Simulation summary

Calculations on rhombohedral K$_5$CuSb$_2$ (R$\bar{3}$m) (-2.4% (0001) biaxial strain) with PBEsol0 yield a calculated direct gap E$_g$,dir of 2.473 eV.
Calculations on monoclinic PtAs$_2$ (platinum diarsenide) (C2/c) with PET-OMat-S (machine-learned potential) yield a bulk modulus of 85 GPa. As measured, PtAs2 (cubic pyrite, Pa-3) has a bulk modulus of 224 GPa (powder, synchrotron X-ray diffraction in diamond anvil cell).
With AM05, we obtain for cubic Pb$_2$AlTaO$_6$ (Fm$\bar{3}$m) a softest optical mode frequency at q = 0 (negative if unstable) of 71.63 cm^-1.
Calculations on monoclinic CoPtNi$_2$Si$_4$ (Pm) with GGA-PBEsol yield a mean density of states in a window of roughly ±0.2 eV centred on E$_F$ of 0.267 states/eV per atom.
Calculations on hexagonal VW$_2$MoS$_8$ (P$\bar{6}$m2) (using the NbW$_2$MoS$_8$ cell parameters) with DFT-LDA yield a total magnetic moment per atom of 0.03 Bohr magnetons per atom.
With vdW-DF-C09, we obtain for orthorhombic Zn$_3$Pb$_5$O$_8$ (Imm2) (remark: doubtful: it relaxed to a cell whose proportions differ from the given one's by over 8%) a direction-averaged hole mass m$_h$ (harmonic mean) of 1.140 m_0.
With GGA-PBE, we obtain for trigonal BaSrCaMgSn$_2$O$_8$ (P3m1) a heat of formation of -2.20 eV atom⁻¹.
Calculations on rhombohedral Al$_2$SeS (R3m) with PBE+D3 yield a softest optical mode frequency at q = 0 (negative if unstable) of 76.55 cm^-1.
Calculations on tetragonal Pb$_3$CdTe$_4$ (P4/mmm) with GGA-PBEsol yield a cell volume per atom of 31.9 Å³/atom.
Calculations on orthorhombic TiSiO$_4$ (titanium orthosilicate) (Cmmm) with SCAN yield a cell volume per atom of 9.1 Å³/atom.
With GGA-PBEsol, we obtain for magnesium metasilicate perovskite a calculated E$_{gap}$ of 5.77 eV. When MgSiO3 (enstatite, Pbca) is measured, the band gap is 8.8 eV (300 K, normal-incidence specular reflectance).
Calculations on rhombohedral IrCo (R$\bar{3}$m) with GGA-PBE (remark: not the ground state) yield a cell volume per atom of 12.9 Å³/atom.
With GGA-PBE, we obtain for Ga7P6As (Imm2) (-2% uniaxial strain along [100]) a distance from gallium to the furthest atom in its first coordination sphere of 2.468 angstrom and an average strain perpendicular to the loading direction of 0.425 %.
With r2SCAN+rVV10, we obtain for monoclinic MgGeSn$_2$N$_4$ (C2) (applied [001]–[010] shear of +4.5%) a calculated E$_{gap}$ of 1.13 eV.
With PET-MAD-S 1.6 (machine-learned potential), we obtain for orthorhombic GaAl$_3$As$_4$ (Amm2) (+1.2% (100) biaxial strain) a cell volume per atom of 23.3 Å³/atom.
Calculations on orthorhombic Ba$_2$BiNbO$_6$ (Amm2) with SevenNet-0+D3(BJ) (machine-learned potential) yield a softest optical mode frequency at q = 0 (negative if unstable) of 44.92 cm^-1.
Calculations on In3Cu5O4 (Cm) (-2% biaxial strain in the (010) plane) with GGA-PBEsol yield an energy relative to the unstrained structure of 3.202 meV per atom and an average in-plane normal stress (+ tensile, − compressive) of -1.519 GPa.
With HSE06@PBE, we obtain for β-quartz GeO2 (P6222) a calculated direct gap E$_g$,dir of 5.254 eV. In experiments on GeO2 (rutile, P42/mnm), the band gap is 4.68 eV (10 K, optical absorption).
With GGA-PBEsol, we obtain for orthorhombic NaLaZr$_2$O$_6$ (Imm2) (uniaxial strain ε = +2% along [010]) a distance from zirconium to the furthest atom in its first coordination sphere of 2.165 angstrom and an average strain perpendicular to the loading direction of -0.406 %.
Calculations on Al2NP (P3m1) (-1.2% biaxial strain in the (0001) plane) with HSE06 hybrid DFT yield a calculated E$_{gap}$ of 0.00 eV.
With GGA-PBEsol, we obtain for tetragonal PbZrO$_3$ (PZO) (P4mm) a heat of formation of -2.59 eV atom⁻¹.
Calculations on rhombohedral InAl$_3$O$_6$ (R3) (-1% (0001) biaxial strain) with GGA-PBEsol yield a cell volume per atom of 9.3 Å³/atom.
With GGA-PBE, we obtain for FeMn2CSn (P4/mmm) (+3% uniaxial strain along [100], other dimensions held) a calculated E$_{gap}$ of 0.00 eV.
With EAM (force field), we obtain for tetragonal TiCo$_2$Al$_2$ (I4/mmm) a C44 of 55.04 GPa, a ν$_{VRH}$ of 0.345, a longitudinal wave speed c$_L$ in a polycrystal of 5.366 km s⁻¹, a transverse wave speed c$_T$ in a polycrystalline solid of 2.611 km s⁻¹ and a θ$_D$ from elastic constants of 358.7 K.
With RPBE, we obtain for an atomically thin sheet of TiSSe (+1.5% in-plane uniaxial strain perpendicular to the shortest lattice vector) a work function of 5.32 eV.
With CHGNet 0.3.0 (machine-learned potential), we obtain for an atomically thin sheet of WSeTe a softest optical mode frequency at q = 0 (negative if unstable) of 95.70 cm^-1.
Calculations on orthorhombic TiO$_2$ (titanium dioxide) (Pnma) (applied [100]–[010] shear of +0.75%) with HSE03 yield a calculated direct gap E$_g$,dir of 4.710 eV. In the lab, unstrained TiO2 (anatase, I41/amd) shows a smallest direct gap of 3.98 eV (experiment quoted from earlier work).
With r2SCAN meta-GGA, we obtain for hexagonal LiHg (P$\bar{6}$m2) a mean density of states in a window of roughly ±0.2 eV centred on E$_F$ of 0.415 states/eV per atom and an average electron speed at the Fermi level of 9.606 10⁵ m/s.
Calculations on tetragonal Ge$_2$ZrSnO$_6$ (P4/mmm) with DFT-LDA (remark: without LO-TO splitting) yield a highest optical phonon frequency at Γ of 875 cm^-1.
Calculations on B6P (R-3m) (+2% biaxial strain in the (10-10) plane, other dimensions held) with GGA-PBEsol yield an energy relative to the unstrained structure of 10.73 meV per atom and an average in-plane normal stress (+ tensile, − compressive) of 9.578 GPa.
Calculations on Cu2AuSn (Fm-3m) with r2SCAN meta-GGA (remark: doubtful) yield a cell volume per atom of 15.7 Å³/atom.
With HSE06 hybrid DFT, we obtain for trigonal WMoSTe$_3$ (P3m1) (+1.2% (0001) biaxial strain) (remark: doubtful: the step to a band edge, which was taken from another method's bands, may not hold here) a calculated E$_{gap}$ of 0.48 eV.